Computed values

r²SCAN+rVV10 gives thorium tellurite (P2$_1$/c) a bulk modulus of 54 GPa.

r²SCAN+rVV10 gives Y$_3$BiTe$_2$ (Immm) a bulk modulus of 65 GPa.

PBEsol predicts that AcPdGe$_3$ (I4mm) has a bulk modulus of 97 GPa.

r2SCAN predicts that Mg5Fe(CO3)6 (P-3) has a bulk modulus of 119 GPa.

r2SCAN predicts that ScBe$_6$C$_4$ (R$\bar{3}$m) has a bulk modulus of 195 GPa.

PBEsol predicts that Pt$_3$AuInBi$_2$Te (P3m1) has a bulk modulus of 115 GPa.

r2SCAN gives LuHg$_2$ (P6/mmm) a bulk modulus of 78 GPa.

r2SCAN gives cubic double perovskite barium magnesium tungstate a bulk modulus of 136 GPa. When it is measured, the bulk modulus is 137 GPa (powder, high-pressure equation of state).